AuPt2Fe in P4/mmm, on the lattice of FePt2Ni by GGA-PBEsol → theoretical E_gap 0.00 eV
Cd3SSeTe in P3m1, -2% biaxial strain in the (11-20) plane by GGA-PBEsol → unit cell dimension a 4.295 angstrom, length of lattice vector c 10.45 angstrom, ρ 5.616 g/cc, mean distance to the closest neighbouring atom 2.590 angstrom, minimum distance from Se to its nearest neighbors 2.601 angstrom, d_max from Se to its first coordination shell 2.637 angstrom
Sn2Fe6Zr3C in P-3m1 by GGA-PBEsol → ρ 8.782 g/cc, mean distance to the closest neighbouring atom 2.411 angstrom, unit cell dimension a 4.284 angstrom, length of lattice vector c 10.21 angstrom, mean first-shell distance at the Zr site 2.548 angstrom
CsSbF6 in R-3 by r²SCAN → electron band mass 0.80 m_e
wurtzite CuH by GGA-PBEsol → cell volume per atom 7.7 Å^3/atom [expt.: volume = 8.36 Å³/atom (diffraction)]
Ti2CS2 in I4/mmm, -0.5% biaxial strain in the (001) plane by PBE+D3(BJ) (remark: doubtful) → density of states N(E) averaged over approximately E_F ± 0.2 eV 0.245 states/eV per atom
MoWSe4, two-dimensional crystal by HSE03 → theoretical E_gap 1.92 eV
SnSi2O6 in C222 by GGA-PBE → theoretical direct band gap 3.203 eV